compound; symmetry; system; method; remark; total magnetic moment per atom [μB/atom]; measured
MnB4; Pnnm; FM spin arrangement; PBE; -; 0.1; -
Co4Cu3; P3m1; -; PBE; -; 0.9; -
RuRhCo2; P3m1; biaxially strained by +1.5% in the (0001) plane; PBE; -; 0.8; -
Ba3Ru2O7; I4/mmm; ε_[001] = -1%, uniaxial; PBEsol; doubtful; 0.3; -
Ba2Mn3As2O2; I-4m2; -; r2SCAN; -; 0.5; -
Rb2InCrF6; Fm-3m; -; r2SCAN; -; 0.0; -
CoPt; P63/mmc; -; LDA; -; 1.1; CoPt (P4/mmm): saturation moment per atom = 1.2 μB (magnetization)
olivine LiFeAsO4; Pnma; -; rev-vdW-DF2; -; 0.6; -
VFeC; P3m1; under 4 GPa; PBE; -; 0.3; -
CoSi2; Fm-3m; in the RuSi2 lattice; PBEsol; -; 0.0; -
CrS2; Fd-3m; initial structure: R-3m; PBEsol; -; 0.7; -
WVSeTe3; P3m1; on the lattice of WMoSeTe3; rSCAN; -; 0.2; -
Pt2Co21B6; Fm-3m; -; PBEsol; -; 0.9; -
AgCrO2; C2/m; -; LDA; -; 0.0; -
FeCoF4; Cmmm; -; HSE06; -; 0.2; -
FeNiO2; P3m1; -2.4% biaxial strain in the (0001) plane; PBE; doubtful; 1.3; -